Calculated properties

| Formula | Space group | Case | Theory | Remark | Result | experiment |
|---|---|---|---|---|---|---|
| L12 MnNi3 | - | +2% strain applied along the [001] axis | r2SCAN+rVV10 | - | magnetic moment per atom 1.38 Bohr magnetons per atom | unstrained MnNi3 (Cu3Au type, Pm-3m): saturation moment per atom = 1.1 μB (0 K, ordered state) |
| Rb2NaAgTiSe4 | C222 | - | DD-r2SCANH | - | computed energy band gap 3.19 eV | - |
| Rh2Ni3 | I4/mmm | - | SOGGA | - | V/N 11.6 Å³ per atom | - |
| Hf2VCN2 | Cm | - | GGA-PBEsol | - | longitudinal sound speed in the polycrystalline material 6.023 km/s; transverse wave speed c_T in a polycrystalline solid 3.273 km/s; Debye characteristic temperature from elastic data 488.8 K | - |
| Ti2MnFePt4 | Cmmm | - | GGA-PBEsol | - | energy of mixing ΔE_mix (reference states: TiFePt2 and TiMnPt2, both in space group I4/mmm) 0.786 meV/atom; Poisson's ratio (Voigt–Reuss–Hill average) 0.285; longitudinal sound speed in the polycrystalline material 5.060 km/s; transverse wave speed c_T in a polycrystalline solid 2.775 km/s; Debye characteristic temperature from elastic data 380.6 K | - |
| YLaSi2 | Amm2 | - | PET-OMat-S (machine-learned potential) | - | lowest optical phonon frequency at Γ (imaginary shown as negative) 129.9 1/cm | - |
| In2SeS | P2/m | - | r2SCAN+D3(BJ) | - | ΔH_f -0.71 eV atom⁻¹ | - |
| Au2GeSe3 | Cc | - | WC | - | computed direct band gap 0.890 eV | - |
| RbYSnBr6 | P312 | - | GGA-PBEsol | - | Debye characteristic temperature from elastic data 96.15 K | - |
| ZrPd3Au2 | Cmmm | -1% biaxial strain in the (001) plane | r²SCAN | without LO-TO splitting | ω_max(Γ) 200 1/cm | - |
| FeSi2 (iron disilicide) | P4_2/mnm | with the lattice vectors of FeGe2 | r²SCAN | without LO-TO splitting | ω_max(Γ) 427 1/cm | - |
| Ba3V2O8 (barium orthovanadate) | R-3m | - | HSE | - | computed energy band gap 5.38 eV | optical gap = 4.0 eV (rhombohedral, fundamental absorption boundary, optical absorption) |
| BaNb2O6 (barium metaniobate) | C2/m | -1.6% strain applied along the [001] axis | SevenNet-l3i5 (machine-learned potential) | - | V/N 16.2 Å³ per atom | unstrained BaNb2O6 (P21/c): volume = 13.86 Å³/atom (diffraction) |
| Rb2AuBi | Cmcm | with the lattice vectors of Rb2AgBi | GGA-PBEsol | without LO-TO splitting | ω_max(Γ) 148 1/cm | - |
| Nb4N5 | I4/m | -0.75% strain applied along the [100] axis | HSEsol | - | V/N 10.8 Å³ per atom | unstrained Nb4N5 (I4/m): volume = 11.28 Å³/atom (diffraction) |
| BaSrAs2 | P-6m2 | - | GGA-PBEsol | - | incompressibility 39 GPa | - |
| Au2AgZn | P4/mmm | - | r2SCAN-L | - | V/N 17.0 Å³ per atom | - |
| Y3Ru2Ni | P4/mmm | (110) biaxial strain, ε = +1% | HSE | without LO-TO splitting | ω_max(Γ) 214 1/cm | - |
| HgBeZn2S2Se2 | P2 | - | GGA-PBEsol | - | directionally averaged hole effective mass (harmonic mean) 0.261 m_e; G_Hill 29.18 GPa; modulus of elasticity (Hill average) 76.91 GPa; highest zone-center phonon frequency of the computed cell 478.6 1/cm; energy of mixing ΔE_mix (reference states: HgZn3S2Se2 and HgBe3S2Se2, both in space group Cmm2) 0.486 meV/atom; Poisson's ratio (Voigt–Reuss–Hill average) 0.318 | - |
| Ba2IrZnN | P4/mmm | +1% uniaxial strain along [110] | MACE-MPA-0 (machine-learned potential) | without LO-TO splitting | ω_max(Γ) 452 1/cm | - |
| Ru2Ir | P6_3/mmc | - | GGA-PBEsol | - | V/N 13.6 Å³ per atom | - |
| trigonal barium silicide | P-3m1 | (0001) biaxial strain, ε = -1.5% | HSEsol | - | computed energy band gap 0.00 eV | unstrained BaSi2 (phase not stated): band gap = 1.3 eV (approximate value) |
| FrPtF6 | R-3m | (0001) biaxial strain, ε = +2% | HSE | doubtful: the cell isn't fully relaxed | near-Fermi-level density of states (DOS, window half-width ≈ 0.2 eV) 0.664 states/eV per atom; strain energy 0.188 meV/atom; mean in-plane stress σ_∥ (positive = tensile) 0.359 GPa | - |
| Mg2CdSc6Ga3 | Cmmm | - | PET-OMat-S (machine-learned potential) | - | lowest optical phonon frequency at Γ (imaginary shown as negative) 49.40 1/cm | - |
| CaCrMnP2 | I-4m2 | -3% biaxial strain in the (100) plane | PET-OMat-S (machine-learned potential) | - | strain energy 11.69 meV/atom; mean in-plane stress σ_∥ (positive = tensile) -4.401 GPa | - |
| SbAsBi6 | R3m | - | PET-OMAD-S (machine-learned potential) | - | G_Hill 15.73 GPa; modulus of elasticity (Hill average) 41.12 GPa; Poisson's ratio (Voigt–Reuss–Hill average) 0.307; longitudinal sound speed in the polycrystalline material 2.470 km/s; transverse wave speed c_T in a polycrystalline solid 1.304 km/s; Debye characteristic temperature from elastic data 135.9 K | - |
| Pd2CuSn4 | R-3m | at 2 GPa | PET-OMAD-S (machine-learned potential) | - | V/N 20.0 Å³ per atom | - |
| B5P3NSb | R3m | - | PET-OMat-S (machine-learned potential) | - | elastic constant C11 62.74 GPa; elastic constant C12 278.8 GPa; elastic constant C13 63.44 GPa; elastic constant C33 376.7 GPa; elastic constant C44 86.79 GPa | - |
| InAl3PAs3 | Pmm2 | external pressure of 2 GPa | HSE | - | computed energy band gap 1.90 eV | - |
| Mo2TiS3Se3 | R3 | - | rVV10 | without LO-TO splitting | ω_max(Γ) 372 1/cm | - |
| SrPbSSe | R3m | - | PET-OMAD-S (machine-learned potential) | - | V/N 27.8 Å³ per atom | - |
| TlTeS | P1 | +2.25% biaxial strain in the (001) plane, other dimensions held | rev-vdW-DF2 | - | strain energy 4.002 meV/atom; mean in-plane stress σ_∥ (positive = tensile) 0.829 GPa | - |